HfTiC2 (space group C2/m), +1.2% biaxial strain in the (100) plane by DFT-r2SCAN => density of electronic states g(E) within roughly 0.2 eV on either side of the Fermi level 0.127 states/eV per atom, E$_{strained}$ − E$_{unstrained}$ 5.403 meV atom⁻¹, average in-plane normal stress (+ tensile, − compressive) 6.375 GPa
Ta3AlC2 (space group P63/mmc) by LAK => density of electronic states g(E) within roughly 0.4 eV on either side of the Fermi level 0.154 states/eV per atom
TiCrN$_{2}$ (space group R$\bar{3}$m), under 4.5 GPa pressure by DFT-PBEsol => relative change in volume ΔV/V$_{0}$ -1.482 %
MnZnS2 (space group Cm), +1% biaxial strain in the (001) plane, other dimensions held by PET-OMat-S (machine-learned potential) => Γ-point frequency of the computational cell's topmost phonon branch 300.9 cm^-1, E$_{strained}$ − E$_{unstrained}$ 1.931 meV atom⁻¹, average in-plane normal stress (+ tensile, − compressive) 1.421 GPa
Rb12IClBr10 (space group C2/m), at 4.5 GPa by DFT-r2SCAN => a 17.50 Å, b-axis lattice constant 7.825 Å, unit-cell edge length c 11.05 Å, crystallographic density D$_{x}$ 4.593 g/cc, mean nearest-neighbour (NN) spacing 3.346 Å, smallest first-neighbour distance of iodine 3.462 Å
hexagonal yttrium orthoaluminate, (11$\bar{2}$0)-plane biaxial strain: +1.5% by TASK => computed minimum direct band gap 5.912 eV
HfVN$_{2}$ (space group Imm2) by revPBE => net magnetization 0.22 Bohr magnetons per atom
NiTeSe (space group P3m1), -1% uniaxial strain parallel to [0001] by DFT-PBEsol => mean transverse normal strain 0.210 %
ordered AlP$_{0.5}$As$_{0.5}$ (space group R3m), +1% uniaxial strain parallel to [0001] by MS2 => V/N 21.8 Å³ per atom
zinc-blende CdSe (space group F-43m), +0.5% uniaxial strain along [110] by DFT (LDA) => computed band gap 0.35 eV; vs measured: unstrained CdSe (zincblende, F-43m): band gap = 1.7 eV (300 K)
Co$_{3}$Pd$_{2}$Ni$_{2}$ (space group R3m), (0001)-plane biaxial strain: +1.6% by rVV10 => density of electronic states g(E) within roughly 0.2 eV on either side of the Fermi level 1.369 states/eV per atom, near-E$_{F}$ spin polarization -74.34 %, maximum spin magnetic moment on a single atom 1.809 μ_B
FePtNi$_{2}$ (space group Pmmm), +2.4% (001) biaxial strain, out-of-plane dimension fixed by DFT (LDA) => mean nearest-neighbour (NN) spacing 2.493 Å, smallest first-neighbour distance of platinum 2.587 Å, longest Pt–neighbour distance in the first coordination sphere 2.644 Å
W$_{2}$MoSi$_{6}$ (space group Immm) by DFT-PBEsol => density of electronic states g(E) within roughly 0.2 eV on either side of the Fermi level 0.090 states/eV per atom
Mg2SnBr6, sheet, -3% biaxial strain in its plane by DFT (LDA) => CBM depth below vacuum 3.79 eV
ordered AlP$_{0.375}$As$_{0.625}$ (space group Amm2), in the Ga$_{8}$P$_{3}$As$_{5}$ lattice by DFT-r2SCAN => computed band gap 1.70 eV
ordered ZnSe$_{0.5}$Te$_{0.5}$ (space group P2) by DFT-PBEsol => compression modulus 62 GPa
In$_{2}$GaAl$_{2}$Sb$_{5}$ (space group Cm) by DFT-PBEsol => direction-averaged hole mass m$_{h}$ (harmonic mean) 0.062 mₑ
Sn$_{2}$Si$_{4}$C$_{5}$Ge (space group Cm) by DFT-PBEsol => v$_{t}$ (polycrystal) 4.342 km s⁻¹, elastic-constant Debye temperature T$_{D}$ 601.7 K
ordered Sc$_{0.5}$In$_{0.5}$N (space group P3m1) by PET-MAD-S 1.6 (machine-learned potential) => min. optical phonon freq. at Γ (imag. as negative) 128.5 cm^-1
SiPb (space group I$\bar{4}$m2), in the SiSn lattice by DFT-PBEsol => density of electronic states g(E) within roughly 0.2 eV on either side of the Fermi level 0.422 states/eV per atom, avg. Fermi velocity v$_{F}$ 12.62 10⁵ m/s
AlWMoNi (space group F$\bar{4}$3m) by PW91 => density of electronic states g(E) within roughly 0.2 eV on either side of the Fermi level 0.849 states/eV per atom, avg. Fermi velocity v$_{F}$ 3.041 10⁵ m/s
anatase-type ZrO2 (space group I41/amd), -0.75% uniaxial strain along [001] by rigid-ion Morse (force field) => V/N 14.2 Å³ per atom; vs measured: unstrained ZrO2 (P21/c): volume = 11.73 Å³/atom (298 K, diffraction)
InAl$_{2}$Sb$_{2}$As (space group P3m1) by PBEsol0 => computed band gap 1.59 eV
CsLuC2O6 (space group C2/c) by SevenNet-0 (machine-learned potential) => compression modulus 38 GPa
PAsO4 (space group Pnma), -3% biaxial strain in the (100) plane, other dimensions held by HSE06@PBE => computed minimum direct band gap 6.438 eV
CaSc2NbO6 (space group R32), at 9 GPa by DFT-PBE => a 5.568 Å, unit-cell edge length c 13.25 Å, crystallographic density D$_{x}$ 4.467 g/cc, mean nearest-neighbour (NN) spacing 1.986 Å, smallest first-neighbour distance of oxygen 1.927 Å, longest O–neighbour distance in the first coordination sphere 2.191 Å
AlB$_{3}$As$_{4}$ (space group Imm2), under 1.5 GPa pressure by GFN1-xTB (tight binding) (remark: doubtful: the average over energy may be far from the value at the Fermi level itself, and can even change the other way) => density of electronic states g(E) within roughly 0.4 eV on either side of the Fermi level 0.149 states/eV per atom
SnPbO$_{3}$ (space group Amm2), (001)-plane biaxial strain: -2.4% by AM05 => electron effective mass 0.25 mₑ
GaAl2 (space group P-3m1) by DFT-PBEsol => V/N 16.7 Å³ per atom
CuScSiO$_{4}$ (space group I2$_{1}$2$_{1}$2$_{1}$), under 3 GPa pressure by AM05 => computed minimum direct band gap 1.545 eV
K$_{4}$AsF (space group R$\bar{3}$m) by PET-MAD-S 1.6 (machine-learned potential) => formation energy -1.16 eV atom⁻¹
ordered Mg$_{0.5}$Hg$_{0.5}$S (space group R3m), (0001)-plane biaxial strain: -3% by vdW-DF-cx => min. optical phonon freq. at Γ (imag. as negative) 35.47 cm^-1